Computed values

formula	space group	case	functional	remark	result	observed
PdTe2	P-3m1	-	vdW-DF3-opt2	-	heat of formation -0.34 eV/atom	formation enthalpy -75.75 kJ/mol (298.15 K, solution calorimetry)
monoclinic Ba2Ge3O8	P2_1/c, No. 14	-	r²SCAN0	-	total magnetic moment per atom 0.00 Bohr magnetons per atom	-
orthorhombic Al5As3Se3	Pmm2, No. 25	-	r2SCAN	-	electronic contribution to the dielectric constant from r2SCAN 6.65	-
tetragonal Al5ScTi2	I4/mmm, No. 139	-	r2SCAN	-	heat of formation -0.46 eV/atom	-
ilmenite-type magnesium metagermanate	-	-	HSE06 with spin-orbit coupling	-	n-side electron DOS mass 0.37 m_0; calculated minimum direct gap minus fundamental gap 0.13 eV	-
monoclinic Ge2S3	C2, No. 5	-	r²SCAN+D4	-	total magnetic moment per atom 0.00 Bohr magnetons per atom	-
rhombohedral N2SmTh	R-3m, No. 166	-	r2SCAN	-	calculated density 10.17 g/cc; decomposition energy (negative if stable) 6 meV/atom; electronic density of states at the Fermi level N(E_F) 0.29 per eV per atom	-
cubic ordered Cd0.25Zn0.75Te	P-43m, No. 215	-	at 0 K, r²SCAN	-	largest clamped electro-optic coefficient 5.05 pm/V; maximum ratio of clamped n³r to the dielectric constant in the field direction 10.30 pm/V; clamped Pockels figure of merit n³r maximised over direction 110.2 pm/V	-
GaAlO3	Pna21	-	a fit to the RPA's screening (on r²SCAN's bands)	-	screening parameter μ 1.47 Å⁻¹	-
zinc silicate-III	-	-	r²SCAN+rVV10, at 300 K with vibrations	-	phonon-corrected volume V at room temperature from the r2SCAN meta-GGA 12.28 Å^3/atom	Zn2SiO4 (R-3): volume 12.52 Å³/atom (diffraction)
cubic NTlZr3	Pm-3m, No. 221	(110) surface	r2SCAN	-	surface energy 1.63 J/m^2	-
rhombohedral BeS4Zn3	R3m, No. 160	-	HSE06	-	total magnetic moment per atom 0.00 Bohr magnetons per atom	-
tetragonal hafnium silicon selenide (HfSiSe)	P4/nmm, No. 129	-	r2SCAN	-	calculated energy gap 0.00 eV	-
1T-RhTe2	P-3m1	-	optB86b-vdW	-	atomic volume 24.1 Å^3/atom	RhTe2 (Pa-3): volume 22.27 Å³/atom (diffraction)
tetragonal ordered Mg0.2Zn0.8Se	I-4, No. 82	-	r²SCAN, at 0 K, by one route	-	spontaneous polarization P_s 0 μC/cm²	-
cubic BrLaPt	P2_13, No. 198	-	r2SCAN	-	total magnetic moment per atom 0.00 Bohr magnetons per atom	-
monoclinic Cl4LiV	P2/c, No. 13	temperature: 300	Boltzmann equation in r²SCAN+rVV10	without scattering by spins	mean phonon thermal conductivity κ_ph at room temperature calculated using r2SCAN with van der Waals corrections 2.64 W/(m K); minimum principal component of κ_ph(300 K) from the BTE at the r²SCAN level 0.91 W/(m K); κ_ph anisotropy ratio (max/min, 300 K, r2SCAN-BTE) 4.78	-
tetragonal BeMgO2	I-42d, No. 122	-	r2SCAN	-	total magnetic moment per atom 0.00 Bohr magnetons per atom	-
monoclinic Bi2Pd2Sr	P2_1/m, No. 11	-	r2SCAN	-	ρ_ph(300 K) along the best-conducting direction (r2SCAN) 33.10 μΩ-cm; ratio of the largest to the smallest principal resistivity calculated with r2SCAN 2.17; ρ_ph(77 K) from Ziman's formula with r2SCAN 9.26 μΩ-cm; r2SCAN phonon-limited TCR at room temperature 0.340 % per K; Drude scattering time τ at room temperature 7.59 fs; plasma energy ħω_p (r2SCAN) 3.97 eV	-
Nd2Rh2Pd4B	P4/mmm	(101) surface	r2SCAN	-	work function Φ 3.70 eV	-
LiSc3O4	I4/mmm	-	r²SCAN, for the best-conducting or the mean polarisation	-	ħω_p of the lowest plasmon (most conductive polarisation or polarisation average) 3.00 eV	-
monoclinic La3Nb8O24	C2/m, No. 12	(100) surface	r2SCAN	-	surface energy 1.04 J/m^2	-
hexagonal BCa3O3P	P6_3/mmc, No. 194	-	phonons at Γ and the response to a field (r²SCAN+rVV10)	-	static permittivity entered in the AMSET transport calculation 12.9; effective POP energy 48 meV	-
hexagonal CaInPd	P-62m, No. 189	-	r²SCAN+rVV10	-	heat of formation -0.74 eV/atom	-